Calculated properties

Mg5NbO6 (C2/m, monoclinic) / HSE06 / E_f -2.32 eV atom⁻¹
Ag5Co (Cmmm, orthorhombic) / PBEsol (remark: not the ground state) / density of states within about 0.2 eV of the Fermi energy 0.745 states/eV per atom / spin polarization around the Fermi energy -64.44 % / polycrystalline shear modulus in the Voigt-Reuss-Hill approximation 39.00 GPa / Young's modulus (Voigt–Reuss–Hill average) 106.1 GPa / maximum local spin moment 1.703 Bohr magnetons / Hill-averaged Poisson ratio 0.360
AsBrCl2 (P1, triclinic) / rVV10 / unit-cell parameter a 4.103 Å / lattice constant b 5.519 Å / lattice constant c 6.269 Å / density 3.106 g/cm3 / nearest-neighbor distance averaged over all atoms 2.308 Å
YMoC2 (P63/mmc) / PBEsol / volume 12.2 Å³/atom
AlB2 (P6/mmm) / LDA / single-crystal elastic constant C33 425.4 GPa / single-crystal elastic constant C44 48.24 GPa / Hill-averaged Poisson ratio 0.230
Mg2AlBiO6 (R3) / r2SCAN / calculated minimum direct energy gap 2.364 eV
Co3Si (Pm-3m) / r2SCAN / total magnetic moment per atom 1.12 μB/atom
ScZnZr2 (I-4m2, tetragonal) / PBEsol (remark: without LO-TO splitting) / ω_max(Γ) 234 cm⁻¹
Si6TaZr2 (C222, orthorhombic) / r2SCAN / volume 15.8 Å³/atom
MnNi5 (P2/m, monoclinic) / PBEsol+SOC / density of states within about 0.4 eV of the Fermi energy 1.334 states/eV per atom / maximum local spin moment 3.180 Bohr magnetons / largest single-atom μ_orb (magnitude) 0.037 Bohr magnetons
P2ScTi (P4/mmm, tetragonal) / PBEsol (remark: without LO-TO splitting) / ω_max(Γ) 414 cm⁻¹
Ba4PoTe3 (Pm-3m, cubic) / HSE06 / calculated Eg 2.23 eV
As2BaGeO8 (C2/m, monoclinic), -1% isotropic strain within the (001) plane / r2SCAN / static dielectric constant ε0 9.7
AsP5 (Cm, monoclinic) / HSE06+D3(BJ) (remark: doubtful: it includes the strain energy of another functional's geometry) / E_f 0.06 eV atom⁻¹
α-AuF6O2, at 1 GPa / r²SCAN+D3(BJ) / maximum local spin moment 0.339 Bohr magnetons
Ru (R-3m, rhombohedral) / HSE06 / volume 13.2 Å³/atom [expt.: Ru (P63/mmc): volume = 13.55 Å³/atom (diffraction)]
SnGe5P6 (Cm), at 6 GPa / rVV10 / density of states within about 0.4 eV of the Fermi energy 0.108 states/eV per atom
KNaRbSe4Ta (I-4, tetragonal) / AM05 / electron band mass 1.04 m₀
AuCu2Se4V (P-42m, tetragonal) / PBEsol / E_f -0.39 eV atom⁻¹
LaLuO6Y2 (Pm, monoclinic), +0.5% uniaxial strain parallel to [100] / PET-OMAD-S (machine-learned potential) (remark: doubtful: it relaxed to a cell whose proportions differ from the given one's by over 8%) / volume 14.1 Å³/atom
AgCoMg2 (P4/mmm, tetragonal) / PBEsol / single-crystal elastic constant C13 78.29 GPa / single-crystal elastic constant C33 88.77 GPa / single-crystal elastic constant C44 66.46 GPa / Hill-averaged Poisson ratio 0.311 / longitudinal sound speed in the polycrystalline material 4.832 km s⁻¹ / shear sound speed (polycrystalline) 2.532 km s⁻¹
AlNiSb (F-43m, cubic) / LDA / density of states within about 0.2 eV of the Fermi energy 0.275 states/eV per atom / mean Fermi speed 6.978 10⁵ m/s
ε-Ag3Sn (Pmmn), +1.5% uniaxial strain along [010] / r²SCAN+SOC / calculated Eg 0.00 eV [expt.: unstrained Ag3Sn (Pmmn): band gap = 0 eV (a metal, no gap)]
RhAl (P4/mmm) / LDA / product of resistivity and electron mean free path in the ab plane 16.75 10⁻¹⁶ Ω m² / c-axis resistivity–mean free path product 16.15 10⁻¹⁶ Ω m²